DFT results

Within PET-OMAD-S (machine-learned potential), C1 Nb1 Ti1 (space group #156) (remark: doubtful: the cell is unstable against strain in DFT) is found to have a C44 of 42.35 GPa, a Poisson's ratio from the Hill-averaged bulk and shear moduli of 0.310, a vL (polycrystal) of 6.378 km s⁻¹, a transverse sound velocity vt of the polycrystalline aggregate of 3.349 km s⁻¹ and a θD from elastic constants of 470.5 K. Within PET-OMAD-S (machine-learned potential), thallium bismuth selenide (space group #166) is found to have a C44 of 28.97 GPa, a Poisson's ratio from the Hill-averaged bulk and shear moduli of 0.292, a vL (polycrystal) of 2.794 km s⁻¹, a transverse sound velocity vt of the polycrystalline aggregate of 1.514 km s⁻¹ and a θD from elastic constants of 164.5 K. body-centered cubic molybdenum was studied in PBE, where its C44 equals 102.5 GPa, its Poisson's ratio from the Hill-averaged bulk and shear moduli equals 0.299, its vL (polycrystal) equals 6.450 km s⁻¹, its transverse sound velocity vt of the polycrystalline aggregate equals 3.454 km s⁻¹ and its θD from elastic constants equals 457.9 K. In experiments on it, the C44 is 109 GPa (bcc, single crystal, 300 K), the Poisson's ratio is 0.3 (bcc, 298 K), the longitudinal speed of sound is 6475 m/s (293 K), the transverse speed of sound is 3.41 km/s (bcc, at 2.25 MHz) and the Debye temperature is 460 K (calorimetric, low-temperature specific heat). Within PBEsol, LiIrGa2 (space group Fm-3m) (at 12 GPa) is found to have a C44 of 108.6 GPa and a Poisson's ratio from the Hill-averaged bulk and shear moduli of 0.384. Within PBEsol, Ti3Al (space group P63/mmc) (at 3 GPa) is found to have a C44 of 62.08 GPa, a Poisson's ratio from the Hill-averaged bulk and shear moduli of 0.294, a vL (polycrystal) of 6.953 km s⁻¹, a transverse sound velocity vt of the polycrystalline aggregate of 3.758 km s⁻¹ and a θD from elastic constants of 498.5 K. In the lab, Ti3Al (P63/mmc) at ambient pressure shows a C44 of 62.4 GPa, a Poisson's ratio of 0.31 (polycrystal, 298 K) and a Debye temperature of 495 K (polycrystal, calorimetric, specific heat). As1 B1 In2 P2 (space group #119) was studied in PBEsol, where its C44 equals 37.98 GPa, its Poisson's ratio from the Hill-averaged bulk and shear moduli equals 0.321, its hardness (Vickers, empirical estimate) equals 4.916 GPa, its vL (polycrystal) equals 4.963 km s⁻¹, its transverse sound velocity vt of the polycrystalline aggregate equals 2.547 km s⁻¹ and its θD from elastic constants equals 308.8 K. N1 Ru1 V1 (space group #129) was studied in PET-OMAD-S (machine-learned potential), where its C44 equals 120.1 GPa, its Poisson's ratio from the Hill-averaged bulk and shear moduli equals 0.281, its vL (polycrystal) equals 7.452 km s⁻¹, its transverse sound velocity vt of the polycrystalline aggregate equals 4.116 km s⁻¹ and its θD from elastic constants equals 629.4 K. Within PET-OMAD-S (machine-learned potential), Al1 B1 Sb2 (space group #160) is found to have a C44 of 33.25 GPa, a Poisson's ratio from the Hill-averaged bulk and shear moduli of 0.265, a hardness (Vickers, empirical estimate) of 5.485 GPa, a vL (polycrystal) of 4.746 km s⁻¹, a transverse sound velocity vt of the polycrystalline aggregate of 2.683 km s⁻¹ and a θD from elastic constants of 311.8 K. Within SevenNet-l3i5 (machine-learned potential), SnAl2C2 (space group P-3m1) is found to have a C44 of 4.32 GPa and a Poisson's ratio from the Hill-averaged bulk and shear moduli of 0.374. Within PET-OMAD-S (machine-learned potential), C2 Ca1 Cd1 O6 (space group #148) is found to have a C44 of 34.69 GPa, a Poisson's ratio from the Hill-averaged bulk and shear moduli of 0.338, a vL (polycrystal) of 5.897 km s⁻¹, a transverse sound velocity vt of the polycrystalline aggregate of 2.920 km s⁻¹ and a θD from elastic constants of 428.8 K. 3R-silver gallium oxide was studied in PET-OMAD-S (machine-learned potential), where its C44 equals 14.50 GPa and its Poisson's ratio from the Hill-averaged bulk and shear moduli equals 0.358. ordered Zn0.5Hg0.5Se (space group #156) was studied in Stillinger-Weber (force field), where its C44 equals 17.43 GPa, its Poisson's ratio from the Hill-averaged bulk and shear moduli equals 0.331, its vL (polycrystal) equals 3.574 km s⁻¹, its transverse sound velocity vt of the polycrystalline aggregate equals 1.798 km s⁻¹ and its θD from elastic constants equals 204.5 K. Within PW91, B2 RuGa (space group #221) is found to have a C44 of 104.7 GPa, a Drude plasma energy ħω_p averaged over directions of 7.304 eV, a (ρλ)_avg over directions of 5.839 10⁻¹⁶ Ω m², a Poisson's ratio from the Hill-averaged bulk and shear moduli of 0.308, a vL (polycrystal) of 5.624 km s⁻¹ and a transverse sound velocity vt of the polycrystalline aggregate of 2.959 km s⁻¹. L12 TaRh3 (space group #221) was studied in PBEsol, where its C44 equals 210.0 GPa, its Poisson's ratio from the Hill-averaged bulk and shear moduli equals 0.256, its vL (polycrystal) equals 6.051 km s⁻¹, its transverse sound velocity vt of the polycrystalline aggregate equals 3.466 km s⁻¹ and its θD from elastic constants equals 473.1 K. Within PET-OMAD-S (machine-learned potential), zircon-type scandium phosphate (space group #141) is found to have a C44 of 96.37 GPa, a Poisson's ratio from the Hill-averaged bulk and shear moduli of 0.275, a vL (polycrystal) of 8.532 km s⁻¹, a transverse sound velocity vt of the polycrystalline aggregate of 4.756 km s⁻¹ and a θD from elastic constants of 720.8 K. Within PET-OMat-S (machine-learned potential), ordered Hf0.5Ti0.5B (space group #123) is found to have a C44 of 19.48 GPa, a Poisson's ratio from the Hill-averaged bulk and shear moduli of 0.370, a vL (polycrystal) of 5.564 km s⁻¹, a transverse sound velocity vt of the polycrystalline aggregate of 2.527 km s⁻¹ and a θD from elastic constants of 360.9 K. L21 TaNi2Ga was studied in PBEsol, where its C44 equals 93.26 GPa and its Poisson's ratio from the Hill-averaged bulk and shear moduli equals 0.401. Within PET-OMAD-S (machine-learned potential), Ge1 Pt2 Si1 Ti2 (space group #115) is found to have a C44 of 82.28 GPa, a Poisson's ratio from the Hill-averaged bulk and shear moduli of 0.328, a vL (polycrystal) of 5.096 km s⁻¹, a transverse sound velocity vt of the polycrystalline aggregate of 2.581 km s⁻¹ and a θD from elastic constants of 335.4 K. Within PET-MAD-S 1.6 (machine-learned potential), Ag1 Al1 Cu1 Ir1 (space group #156) is found to have a C44 of 48.65 GPa, a Poisson's ratio from the Hill-averaged bulk and shear moduli of 0.300, a vL (polycrystal) of 4.604 km s⁻¹, a transverse sound velocity vt of the polycrystalline aggregate of 2.461 km s⁻¹ and a θD from elastic constants of 336.1 K. Cu1 Rh1 Ti2 (space group #99) was studied in PET-OMat-S (machine-learned potential), where its C44 equals 88.45 GPa, its Poisson's ratio from the Hill-averaged bulk and shear moduli equals 0.327, its vL (polycrystal) equals 5.456 km s⁻¹, its transverse sound velocity vt of the polycrystalline aggregate equals 2.768 km s⁻¹ and its θD from elastic constants equals 377.0 K. Within PET-OMAD-S (machine-learned potential), Al3 As2 P1 (space group #119) is found to have a C44 of 49.10 GPa, a Poisson's ratio from the Hill-averaged bulk and shear moduli of 0.279, a hardness (Vickers, empirical estimate) of 5.656 GPa, a vL (polycrystal) of 6.093 km s⁻¹, a transverse sound velocity vt of the polycrystalline aggregate of 3.375 km s⁻¹ and a θD from elastic constants of 399.3 K. ScNi2Ga (space group Fm-3m) was studied in PBEsol, where its C44 equals 74.88 GPa, its Poisson's ratio from the Hill-averaged bulk and shear moduli equals 0.337, its vL (polycrystal) equals 5.509 km s⁻¹, its transverse sound velocity vt of the polycrystalline aggregate equals 2.733 km s⁻¹ and its θD from elastic constants equals 386.1 K. Within LDA, rock-salt cesium iodide is found to have a C44 of 1.84 GPa, a Poisson's ratio from the Hill-averaged bulk and shear moduli of 0.330, a vL (polycrystal) of 2.208 km s⁻¹, a transverse sound velocity vt of the polycrystalline aggregate of 1.112 km s⁻¹ and a θD from elastic constants of 99.68 K. As measured, CsI (CsCl structure, Pm-3m) has a longitudinal speed of sound of 2.212 km/s (polycrystal, derived from elastic constants and density, VRH average). As measured, CsI (CsCl type, Pm-3m) has a Poisson's ratio of 0.26 and a transverse speed of sound of 1.276 km/s (286 K, Hill average of single-crystal elastic constants, ultrasonic pulse). As measured, CsI (Pm-3m) has a Debye temperature of 114 K (from elastic constants). ordered Ta0.5Nb0.5N (space group #187) was studied in PET-OMat-S (machine-learned potential), where its C44 equals 194.2 GPa, its Poisson's ratio from the Hill-averaged bulk and shear moduli equals 0.230, its vL (polycrystal) equals 7.399 km s⁻¹, its transverse sound velocity vt of the polycrystalline aggregate equals 4.379 km s⁻¹ and its θD from elastic constants equals 648.9 K. Within PET-OMAD-S (machine-learned potential), Ge2 Sn1 (space group #141) is found to have a C44 of 34.83 GPa, a Poisson's ratio from the Hill-averaged bulk and shear moduli of 0.283, a hardness (Vickers, empirical estimate) of 4.071 GPa, a vL (polycrystal) of 4.028 km s⁻¹, a transverse sound velocity vt of the polycrystalline aggregate of 2.217 km s⁻¹ and a θD from elastic constants of 246.3 K. Al1 Ru1 Ti2 (space group #123) (at the lattice parameters of Ti2RuCu) was studied in SevenNet-l3i5 (machine-learned potential), where its C44 equals 34.09 GPa, its Poisson's ratio from the Hill-averaged bulk and shear moduli equals 0.415, its vL (polycrystal) equals 5.881 km s⁻¹, its transverse sound velocity vt of the polycrystalline aggregate equals 2.244 km s⁻¹ and its θD from elastic constants equals 308.7 K. β-tin (space group #141) (1.5 GPa) was studied in PBEsol, where its C44 equals 23.90 GPa. Measurements on Sn (white tin, I41/amd) at ambient pressure find a C44 of 21.93 GPa (single crystal, 288 K). Mg1 S1 Se2 Zn2 (space group #119) was studied in PET-OMat-S (machine-learned potential), where its C44 equals 29.86 GPa, its Poisson's ratio from the Hill-averaged bulk and shear moduli equals 0.314, its vL (polycrystal) equals 4.614 km s⁻¹, its transverse sound velocity vt of the polycrystalline aggregate equals 2.403 km s⁻¹ and its θD from elastic constants equals 279.6 K. Within PBEsol, L12 TiPd3 (space group #221) is found to have a C44 of 127.2 GPa, a Poisson's ratio from the Hill-averaged bulk and shear moduli of 0.292, a vL (polycrystal) of 5.694 km s⁻¹, a transverse sound velocity vt of the polycrystalline aggregate of 3.084 km s⁻¹ and a θD from elastic constants of 420.7 K. Within PBEsol, Ag1 La1 Sb2 (space group #129) (4 GPa) is found to have a C44 of 48.10 GPa, a Poisson's ratio from the Hill-averaged bulk and shear moduli of 0.295, a vL (polycrystal) of 4.130 km s⁻¹, a transverse sound velocity vt of the polycrystalline aggregate of 2.226 km s⁻¹ and a θD from elastic constants of 255.6 K. Experiment gives Ag1 La1 Sb2 (layered tetragonal Sb-square-net structure, P4/nmm) at ambient pressure a Debye temperature of 260 K (single crystal, calorimetric, relaxation calorimetry). ZrNbMoC2 (space group R3m) was studied in PET-OMat-S (machine-learned potential), where its C44 equals 81.50 GPa, its Poisson's ratio from the Hill-averaged bulk and shear moduli equals 0.283, its vL (polycrystal) equals 6.767 km s⁻¹, its transverse sound velocity vt of the polycrystalline aggregate equals 3.725 km s⁻¹ and its θD from elastic constants equals 521.2 K. Within AM05, fcc aluminum is found to have a C44 of 43.98 GPa, a Drude plasma energy ħω_p averaged over directions of 12.49 eV, a (ρλ)_avg over directions of 4.987 10⁻¹⁶ Ω m², a Poisson's ratio from the Hill-averaged bulk and shear moduli of 0.307, a vL (polycrystal) of 7.007 km s⁻¹ and a transverse sound velocity vt of the polycrystalline aggregate of 3.696 km s⁻¹. Experiment gives it a C44 of 28.2 GPa (fcc, 298 K), a plasma energy of 14.8 eV, a product of resistivity and mean free path of 7.6 10⁻¹⁶ Ω m² (single crystal, by Fuchs' model, residual resistivity against thickness), a Poisson's ratio of 0.34 (pure, soft), a longitudinal speed of sound of 6260 m/s (from measured elastic properties) and a transverse speed of sound of 3111 m/s (isotropic, derived from tabulated elastic moduli).